Ba2GaNbO6 (Fm-3m) | mTASK (remark: doubtful) | average electron effective mass 1.79 m_0
ordered Mg1.5Zn0.5PbS2Se (P1), -0.75% (001) biaxial strain | TPSSh | calculated energy band gap 2.49 eV
Mg5SnS4Te2 (P3m1) | MS0 | calculated energy band gap 1.22 eV
Mg2TiSiN4 (Pmn21), +1% biaxial strain in the (001) plane | PET-MAD-S 1.6 (machine-learned potential) | strain energy 1.915 meV per atom | mean in-plane stress σ_∥ (positive = tensile) 2.635 GPa
MnB (I41/amd) | r²SCAN+rVV10 | ΔE_f -0.51 eV/atom; vs experiment: MnB (orthorhombic, Pnma): formation enthalpy -75.3 kJ/mol (298.15 K)
ordered Sn0.25Ge0.25Si0.5N (I-4) | PET-OMat-S (machine-learned potential) | cell volume per atom 13.0 Å^3/atom
Al4B3As7 (Imm2) | r2SCAN meta-GGA (remark: doubtful) | average electron effective mass 0.30 m_0
MnAl (Pm-3m) | r²SCAN-L | net magnetic moment μ 0.96 μ_B/atom
PbFCl-type GdOCl, ε_[001] = -1.5%, uniaxial | GGA-PBEsol | unit-cell edge length a 3.921 Å | c-axis lattice parameter 6.542 Å | crystal density 6.892 g/cm³ | mean distance to the closest neighbouring atom 2.499 Å | minimum distance from Cl to its nearest neighbors 2.964 Å | longest Cl bond length in the first coordination shell 3.921 Å; vs experiment: unstrained GdOCl (P4/nmm): a = 3.95, c = 6.671 Å
FeNi7B4 (Cmm2), under +1.5% shear between [001] and [010] | HSE06 hybrid DFT (remark: doubtful) | strain energy 0.651 meV per atom | σ_shear 1.592 GPa
Ca2ZrS2Se2 (I4/mmm), at 3 GPa | SCAN (remark: doubtful: the gap is so narrow that the bands may be crossed or inverted) | calculated energy band gap 0.05 eV
Mg2SnHg2S5 (R3m), at 8 GPa | WC | electronic density of states near the Fermi level (within about 0.2 eV) 0.132 states/eV per atom